Simulation summary

At the DFT (LDA) level, PtNi3Si4 (No. 6) (+3.38% shear strain between [100] and [010]) shows a density of states within about 0.2 eV of the Fermi level of 0.273 states/eV per atom, an energy relative to the unstrained cell of 5.620 meV/atom and a shear stress of 4.301 GPa.

According to DFT-r2SCAN, HfZrTiN3 (No. 156) (+2.4% uniaxial strain along [11-20]) has a density of states within about 0.2 eV of the Fermi level of 0.338 states/eV per atom.

At the MACE-MPA-0 (machine-learned potential) level, Zn3PAs (No. 25) (remark: without LO-TO splitting) shows a highest zone-center phonon of 265 cm⁻¹.

At the HSE06@PBE level, a two-dimensional crystal of InCl (on the lattice of InBr) shows a theoretical band gap of 3.63 eV.

According to PBE+D3(BJ), Na2Zn2CSe (No. 99) (+3% uniaxial strain along [110]) has an electron effective mass of 0.12 electron masses.

At the DFT-PBEsol level, SrCaPbTiO6 (No. 82) (-2.25% biaxial strain in the (001) plane) shows a volume of 12.4 Å³ per atom.

At the Tersoff (force field) level, ordered Ge0.75Si0.25 (No. 115) (+2% uniaxial strain along [001]) shows a lowest optical phonon at the zone centre (negative if imaginary) of 171.2 cm⁻¹.

According to SevenNet-0 (machine-learned potential), calcite-type FeCO3 (-1% biaxial strain in the (11-20) plane) has a volume of 10.1 Å³ per atom. In experiments on unstrained FeCO3 (R-3c), the volume is 9.75 Å³/atom (diffraction).

According to DFT-PBEsol, a two-dimensional crystal of GaI3 has an electron affinity of 4.52 eV.

According to rVV10, Sn3MgO4 (No. 99) has an electron effective mass of 0.50 electron masses.

According to WC, Cd2Mn3O8 (No. 12) has a volume of 11.1 Å³ per atom. In experiments on it, the volume is 11.22 Å³/atom (diffraction).

At the DFT-r2SCAN level, InGa5N6 (No. 156) (-1.5% biaxial strain in the (0001) plane) shows a theoretical smallest direct gap of 1.099 eV.

At the DFT (LDA) level, Nb3Co3Ge2Si (No. 189) (-2% biaxial strain in the (10-10) plane) shows a density of states within about 0.2 eV of the Fermi level of 0.902 states/eV per atom and a largest spin moment on one atom of 0.000 μB.

According to PBE+D4, BiSb (P63mc) (remark: doubtful) has a density of states within about 0.2 eV of the Fermi level of 0.293 states/eV per atom.

At the DFT-PBE level, Ba2CuS3 (P-6) (at 6 GPa) (remark: doubtful: the average over energy may be far from the value at the Fermi level itself, and can even change the other way) shows a density of states within about 0.2 eV of the Fermi level of 0.700 states/eV per atom and a spin polarisation near the Fermi level of -26.14 %.

According to PET-OMAD-S (machine-learned potential), W2MoSi6 (No. 21) (+0.5% biaxial strain in the (100) plane) has a lowest optical phonon at the zone centre (negative if imaginary) of 143.6 cm⁻¹.

According to revPBE, ZrTaSi2 (No. 47) has a density of states within about 0.2 eV of the Fermi level of 0.495 states/eV per atom and a mean Fermi velocity of 5.829 10⁵ m/s.

At the DFT-PBEsol level, ZrFe6Si6 (No. 191) (remark: not the ground state; doubtful: it includes the strain energy of another functional's geometry) shows a formation energy of -0.60 eV per atom.

At the DFT-PBE level, NaLaPd10 (No. 191) shows a formation energy of -0.28 eV per atom.

At the DFT-PBE level, Ti2NbHfSi4 (Pmmm) shows a density of 6.318 g/cm³, a mean distance to the nearest neighbour of 2.608 Å, a lattice constant a of 3.657 Å, a lattice constant b of 4.542 Å, a lattice constant c of 7.587 Å and a mean distance from the Hf site to its 12 nearest neighbours of 2.871 Å.

At the LDA+U level, FeSbO4 (No. 22) (+2.4% biaxial strain in the (100) plane, other dimensions held) shows a largest spin moment on one atom of 4.033 μB.

At the DFT-PBEsol level, corundum-type In2O3 (-2.4% biaxial strain in the (0001) plane) (remark: doubtful) shows a hole mass (harmonic mean over directions) of 1.278 m_e and an energy relative to the unstrained cell of 15.03 meV/atom.

At the MACE-MPA-0 (machine-learned potential) level, Cu2SiP2 (Pmmm) (remark: doubtful: it relaxed to a cell whose proportions differ from the given one's by over 8%) shows a volume of 15.2 Å³ per atom.

At the DFT-PBEsol level, Cd2Zn2S3Se (P3m1) (+3% biaxial strain in the (0001) plane, other dimensions held) shows a mean distance to the nearest neighbour of 2.442 Å, a shortest distance from Zn to its first shell of neighbours of 2.345 Å and a longest distance from Zn to its first shell of neighbours of 2.460 Å.

According to DFT-PBEsol, Ruddlesden-Popper Sr2TiO4 has a theoretical band gap of 2.01 eV. Experiment gives Sr2TiO4 (I4/mmm) a band gap of 3.25 eV (powder, photoelectrochemical photocurrent spectrum).

According to DFT-PBE, Y3In5N8 (Cmm2) (remark: doubtful) has a hole mass (harmonic mean over directions) of 0.528 m_e.

According to PBE+D3(BJ), ordered W0.25Mo0.75S2 (No. 44) (+0.75% uniaxial strain along [100]) has a volume of 17.4 Å³ per atom.

According to DFT-PBEsol, a two-dimensional crystal of CoBr2 has a magnetic moment of 1.00 μB per atom.

At the DFT-HSE06 level, Sc2GeSiO7 (Cm) (-0.8% biaxial strain in the (001) plane) (remark: doubtful: it includes the strain energy of another functional's geometry) shows an energy relative to the unstrained cell of 2.103 meV/atom.

According to LAK, InAl2P2As (No. 156) (+1.12% shear strain between [1-100] and [11-20]) has a hole mass (harmonic mean over directions) of 0.308 m_e, an energy relative to the unstrained cell of 0.448 meV/atom and a shear stress of 0.536 GPa.

According to revPBE, AgSn2 (No. 225) (remark: doubtful) has a density of states within about 0.2 eV of the Fermi level of 0.578 states/eV per atom and a mean Fermi velocity of 9.906 10⁵ m/s.

At the DFT-PBE level, WMo2 (Fmmm) (+1.5% biaxial strain in the (001) plane) shows a longest distance from W to its first shell of neighbours of 2.786 Å and a strain normal to the (001) plane of -1.300 %.